Calculated properties

[PET-MAD-S 1.6+D3(BJ) (machine-learned potential)] tetragonal Si2CGe (#122), under biaxial strain of +2% in the (001) plane (remark: without LO-TO splitting): maximum zone-center phonon frequency (no LO-TO splitting) = 667 cm-1
[SevenNet-0 (machine-learned potential)] tetragonal TaLi2Se2 (#115) (remark: without LO-TO splitting): maximum zone-center phonon frequency (no LO-TO splitting) = 484 cm-1
[SevenNet-l3i5 (machine-learned potential)] NiO (P42/mmc), -1% uniaxial strain along [100] (remark: without LO-TO splitting): maximum zone-center phonon frequency (no LO-TO splitting) = 476 cm-1 [experiment: unstrained NiO (R-3m): highest zone-centre phonon = 398.6 cm⁻¹ (295 K, infrared reflectivity)]
[vdW-DF-C09] L12 Ir3Ta, under biaxial strain of +0.75% in the (001) plane (remark: without LO-TO splitting): maximum zone-center phonon frequency (no LO-TO splitting) = 180 cm-1
[MACE-MPA-0 (machine-learned potential)] In5Ga2Sb7 (R3m) (remark: without LO-TO splitting): maximum zone-center phonon frequency (no LO-TO splitting) = 191 cm-1
[SevenNet-l3i5 (machine-learned potential)] orthorhombic Mo3Nb (#65) (remark: without LO-TO splitting): maximum zone-center phonon frequency (no LO-TO splitting) = 222 cm-1
[PET-OMat-S (machine-learned potential)] rhombohedral AlScY2N4 (#166) (remark: without LO-TO splitting): maximum zone-center phonon frequency (no LO-TO splitting) = 624 cm-1
[PET-MAD-S 1.6+D3(BJ) (machine-learned potential)] orthorhombic AlB3N4 (#44), at p = 4.5 GPa (remark: without LO-TO splitting): maximum zone-center phonon frequency (no LO-TO splitting) = 1563 cm-1